| crystal | symmetry | experimental value | functional | volume [Å³ per atom] |
|---|---|---|---|---|
| hexagonal Er | P6₃/mmc | volume 30.50 Å³/atom (43 K, diffraction) | optB88-vdW | 29.9 |
| monoclinic B₁₂H₁₀O₂₄Zn | P2₁/c | volume 8.94 Å³/atom (296 K, diffraction) | PBE+D3 | 9.0 |
| monoclinic Cu₂S₃Sn | - | volume 20.11 Å³/atom (diffraction) | GGA-PBE | 20.6 |
| Mg2GeSe4 | Pnma | - | r2SCAN+rVV10 | 23.7 |
| Sm2O3 | C2/m | volume 14.97 Å³/atom (diffraction) | rev-vdW-DF2 | 15.0 |
| TbScO3 | Pnma | volume 12.39 Å³/atom (diffraction) | revPBE | 12.8 |
| A15 AuNb₃ | - | volume 17.73 Å³/atom (diffraction) | rVV10 | 18.4 |
| BaZnOS | Cmcm | volume 19.47 Å³/atom (240 K, diffraction) | AM05 | 19.1 |
| wurtzite-stannite CdGeLi₂S₄ | - | volume 21.10 Å³/atom (296 K, diffraction) | r2SCAN+D3 | 20.8 |
| A15 Cr₃Ga | - | volume 12.58 Å³/atom (diffraction) | PET-OMATPES (a learned potential that was trained on r2SCAN), at its own relaxed structure and not DFT's | 11.8 |
| Ag3PO4 | P-43n | volume 13.68 Å³/atom (diffraction) | r2SCAN0 | 13.6 |
| spinel ZnGa2O4 | Fd-3m | - | GGA-PBEsol | 10.4 |